Simulation summary

Within HSE06 hybrid DFT, CaHSbSr (space group Cmcm, no. 63) is found to have a theoretical band gap of 1.4 eV.
F$_{5}$KMo$_{2}$Te (space group P4/mmm, no. 123) was studied in r2SCAN+U, where its theoretical band gap equals 0.0 eV.
BiCs$_{2}$I$_{6}$In (space group Fm$\bar{3}$m, no. 225) was studied in HSE06 hybrid DFT, where its theoretical band gap equals 0.7 eV.
Within r2SCAN+rVV10, α-rubidium azide (space group I4/mcm, no. 140) is found to have a theoretical band gap of 4.7 eV.
Within r2SCAN+rVV10, BeGeMnTe$_{4}$ (space group I$\bar{4}$, no. 82) is found to have a theoretical band gap of 0.5 eV.
Eu$_{2}$HfO$_{4}$ (space group I4/mmm, no. 139) was studied in r2SCAN+rVV10, where its theoretical band gap equals 0.3 eV.
Y211 (space group Pnma, no. 62) was studied in HSE06 hybrid DFT, where its theoretical band gap equals 3.8 eV.
As4S3 (space group R3) was studied in r2SCAN meta-GGA, where its theoretical band gap equals 1.7 eV.
AgLiLu$_{2}$Te$_{4}$ (space group R3m, no. 160) was studied in HSE06 hybrid DFT, where its theoretical band gap equals 1.5 eV.
Within r2SCANh, scheelite-type PbWO4 (space group I41/a) is found to have a theoretical band gap of 4.4 eV. In the lab, it shows a band gap of 3.9 eV (scheelite).
Within HSE06 hybrid DFT, BrCl$_{3}$Rb (space group I4/mmm, no. 139) is found to have a theoretical band gap of 2.4 eV.
Within GW (G0W0 from HSE06), CsAgO (space group Cmcm) is found to have a theoretical band gap of 3.4 eV.
Within HSE06 hybrid DFT, O$_{6}$Sr$_{2}$TaW (space group I4/m, no. 87) is found to have a theoretical band gap of 0.6 eV.
MgBe2N2 (space group P-3m1) was studied in r2SCANh, where its theoretical band gap equals 5.5 eV.
Cs2Ba(O2)2 (space group I-42d) was studied in r2SCAN meta-GGA, where its theoretical band gap equals 3.3 eV.
Lu2NiMnO6 (space group P21/c) was studied in r2SCAN+U, where its theoretical band gap equals 2.2 eV. Experiment gives it a band gap of 1.56 eV (UV-visible absorption).